First-principles data

Compound & Space group & Case & experiment & Method & Theoretical E$_{g}$ (direct) [eV] \\
\hline
TiSiC$_{2}$ & P$\bar{4}$m2 & -1% biaxial strain in the (110) plane & - & GGA-PBE & 0.459 \\
Zn2SSe & P3m1 & +0.8% biaxial strain in the (0001) plane & - & HSE06@PBE & 2.633 \\
ordered Ge$_{0.25}$Si$_{0.75}$ & P3m1 & -1% uniaxial strain along [0001] & - & HSE06@PBE & 1.227 \\
NaCl-type SrTe & - & +3.6% biaxial strain in the (111) plane, other dimensions held & unstrained SrTe (Fm-3m): smallest direct gap = 3.6 eV (optical spectroscopy) & HSE06@PBE & 3.273 \\
ZnSiN$_{2}$ & R$\bar{3}$m & +2% biaxial strain in the (11-20) plane, other dimensions held & - & mBJ & 3.834 \\
cubic Na$_{2}$S & - & -1.5% biaxial strain in the (110) plane & - & GGA-PBEsol & 2.465 \\
Mg$_{2}$SrAs$_{2}$ & P$\bar{3}$m1 & on the lattice of SrCd2As2 & - & HSE06@PBE & 2.223 \\
antifluorite K$_{2}$Se & - & - & - & vdW-DF-C09 & 2.375 \\
KTaO3 & Pm-3m & -2.4% biaxial strain in the (001) plane & unstrained KTaO3 (Pm-3m): smallest direct gap = 4.15 eV (295 K, spectroscopic ellipsometry) & GGA-PBE & 2.753 \\
B1 CsF & - & -3% biaxial strain in the (001) plane, other dimensions held & - & GLLB-SC & 10.39 \\
K2HgO2 & I4/mmm & - & - & HSE06@PBE & 3.740 \\
tetragonal BaO2 & I4/mmm & - & - & HSE06@PBE & 3.888 \\
ordered Sn$_{0.25}$Si$_{0.75}$ & P$\bar{4}$m2 & +1.5% biaxial strain in the (001) plane & - & r²SCAN & 0.666 \\
rock-salt NaBr & Fm-3m & -1.5% biaxial strain in the (110) plane & unstrained NaBr (Fm-3m): band gap = 7.1 eV & GW (G₀W₀@PBE) & 6.627 \\
LiI & Fm$\bar{3}$m & at 0.5 GPa & LiI (NaCl structure, Fm-3m) at ambient pressure: band gap = 6.1 eV & GGA-PBEsol & 4.452 \\
cubic BiK$_{3}$ & - & - & - & GW (G₀W₀@PBEsol) & 0.662 \\
ordered In$_{0.5}$Al$_{0.5}$P & P$\bar{4}$m2 & -3.6% uniaxial strain along [100], other dimensions held & In0.5Al0.5P (alloy, F-43m): smallest direct gap = 2.61 eV (film, 6e+17 carriers per cm³, p-type cladding layer in laser structure, photoreflectance) & r²SCAN & 1.895 \\
SiC & P$\bar{6}$m2 & -0.5% biaxial strain in the (0001) plane & unstrained SiC (3C, F-43m): smallest direct gap = 6.0 eV (298 K) & HSE & 2.693 \\
CdAs$_{2}$O$_{6}$ & P$\bar{3}$1m & - & - & GGA-PBEsol & 2.478 \\
zincblende CdS & - & - & band gap = 2.42 eV (sphalerite, 298 K) & HSE & 1.905 \\
B3 BeSe & - & - & smallest direct gap = 5.5 eV (zincblende, direct gap at zone centre) & GGA-PBE & 4.231 \\
GaBP2 & P3m1 & at 3 GPa & - & GW (G₀W₀@PBE) & 1.852 \\
Al$_{2}$GaP$_{2}$Sb & I$\bar{4}$m2 & on the lattice of GaAl2P2As & - & HSE06@PBE & 1.627 \\
Li$_{2}$O & Fm$\bar{3}$m & - & - & DFT-LDA & 5.708 \\
hexagonal H$_{2}$CdO$_{2}$ & - & +2% biaxial strain in the (0001) plane & - & GW (G₀W₀@PBEsol) & 3.699 \\
ordered AlP$_{0.5}$Sb$_{0.5}$ & R3m & - & - & HSE & 1.103 \\
BeZnS2 & P3m1 & - & - & GW (G₀W₀@PBE) & 4.608 \\
zircon-type LuAsO$_{4}$ & - & - & - & GGA-PBE & 3.665 \\
K$_4$ZnP$_2$ & R-3m & - & - & PBE0@PBE & 2.428 \\
vacancy-ordered double perovskite PtCs$_{2}$I$_{6}$ & - & - & optical gap = 1.3 eV (powder, UV-vis-NIR with integrating sphere) & r²SCAN & 0.769 \\
GaBAs$_{2}$ & P$\bar{4}$m2 & +1.2% biaxial strain in the (001) plane & - & GGA-PBEsol & 0.597 \\
MgZnSe2 & P3m1 & - & - & WC & 1.549 \\